Simulation summary

tetragonal perovskite rubidium cadmium trifluoride by r2SCAN+rVV10 => volume 16.8 Å^3/atom
Sn$_{2}$CsBrCl$_{4}$ in #140 by r2SCAN+rVV10 => volume 31.6 Å^3/atom
IrPtF$_{8}$ in #2 by DFT-r2SCAN => volume 12.6 Å^3/atom
BiCl$_{3}$ (bismuth trichloride) in #11 by r2SCAN+D4 => volume 26.0 Å^3/atom; vs lab value: BiCl3 (Pna21): volume 27.58 Å³/atom (diffraction)
Na3LiGe2O6 in P1 by DFT-r2SCAN => volume 13.0 Å^3/atom
La(OH)$_{3}$·5H$_{2}$O in #8 by r2SCAN+rVV10 => volume 9.5 Å^3/atom
MnHg2 in P6/mmm by DFT-PBE => volume 20.7 Å^3/atom
NiMnSb2O6 in R3 by DFT-PBE => volume 12.2 Å^3/atom
Ru$_{2}$SrAs$_{2}$ in #139 by DFT-PBE => volume 20.1 Å^3/atom
CsAuClF2 in I4/mmm by DFT-r2SCAN => volume 25.9 Å^3/atom
Li7Sb2 in P-3m1 by DFT-PBE => volume 17.5 Å^3/atom
Be$_{2}$EuSi$_{2}$O$_{7}$ in #5 by DFT-r2SCAN => volume 10.7 Å^3/atom
MgWO$_{6}$ in #5 by DFT-r2SCAN => volume 19.6 Å^3/atom
full-Heusler PbPd$_{2}$Sc by DFT-PBE => volume 18.8 Å^3/atom
Cr$_{2}$CdTe$_{4}$ in #227 by DFT-PBE => volume 28.6 Å^3/atom
SnPd$_{2}$Li$_{2}$ in #166 by DFT-r2SCAN => volume 15.6 Å^3/atom
HfGaCu$_{3}$Se$_{4}$ in #215 by DFT-r2SCAN => volume 24.4 Å^3/atom
PdRuBaSb$_{2}$ in #129 by DFT-r2SCAN => volume 24.6 Å^3/atom
distorted infinite-layer FeCaO$_{2}$ by r2SCAN+U => volume 12.8 Å^3/atom; vs lab value: FeCaO2 (P4/mmm): volume 12.69 Å³/atom (diffraction)
Na$_{2}$TeBr$_{6}$ in #162 by r2SCAN+rVV10 => volume 30.4 Å^3/atom
Ac$_{2}$RaO$_{4}$ in #227 by DFT-HSE06 => volume 22.8 Å^3/atom
BiAsO$_{4}$ (bismuth(III) arsenate) in #141 by DFT-r2SCAN => volume 14.2 Å^3/atom; vs lab value: BiAsO4 (P21/c): volume 13.35 Å³/atom (diffraction)
Fe$_{4}$K$_{2}$O$_{7}$ in #162 by r2SCAN+U+rVV10 => volume 12.3 Å^3/atom
CuBaSe$_{2}$ in #139 by DFT-r2SCAN => volume 25.8 Å^3/atom